tetrataenite (NiFe) by MACE-MPA-0 (machine-learned potential) => volume per atom 11.4 Å³/atom [lab value: volume 11.49 Å³/atom (diffraction)]
Ga3P2As (space group Imm2, No. 44) by MACE-MPA-0+D3(BJ) (machine-learned potential) => volume per atom 21.1 Å³/atom
Ag4BC3 (space group P-6m2, No. 187) by r²SCAN => volume per atom 13.8 Å³/atom
HfSeTe (space group P3m1, No. 156) by r2SCAN+D3(BJ) => volume per atom 27.9 Å³/atom